1. epsilon-Fe$_{3}$N: PET-OMat-S (machine-learned potential) volume 10.1 Å³ per atom; vs experimental value: volume 10.58 Å³/atom (diffraction)
2. ordered AlP$_{0.5}$As$_{0.5}$ [P-4m2]: LAK volume 22.1 Å³ per atom
3. ordered Ga$_{0.5}$Al$_{0.5}$N [P3m1]: DFT-LDA volume 10.7 Å³ per atom
4. lanthanum ruthenium gallium oxide La$_{2}$RuGaO$_{6}$ [I4/m]: r²SCAN volume 12.1 Å³ per atom
5. L12 Pt$_{3}$In, under biaxial strain of -0.8% in the (111) plane: DFT-LDA volume 15.5 Å³ per atom; vs experimental value: unstrained Pt3In (Pm-3m): volume 15.86 Å³/atom (diffraction)
6. TiSn$_{3}$S$_{5}$Se$_{3}$ [P3m1], -2.4% axial strain in the [1-100] direction: PET-OMAD-S+D3(BJ) (machine-learned potential) volume 21.0 Å³ per atom
7. Ag$_{2}$GeS$_{3}$ [Cc]: optB88-vdW volume 23.1 Å³ per atom; vs experimental value: Ag2GeS3 (Cmc21): volume 22.06 Å³/atom (diffraction)
8. AlBN$_{2}$ [P3m1], -3% axial strain in the [11-20] direction: PBEsol+D3(BJ) volume 8.0 Å³ per atom
9. MnFe$_{2}$Ni$_{9}$ intermetallic [P4/mmm]: PET-OMat-S (machine-learned potential) volume 11.1 Å³ per atom
10. ordered Sc$_{0.5}$In$_{0.25}$Al$_{0.25}$N [Pmmm], under biaxial strain of +0.75% in the (001) plane: GGA-PBEsol volume 11.0 Å³ per atom
11. W2SSe3 [P3m1], -0.75% biaxial strain in the (0001) plane: PBE+D3(BJ) volume 19.0 Å³ per atom
12. CsNC [Amm2]: MACE-MPA-0 (machine-learned potential) volume 26.8 Å³ per atom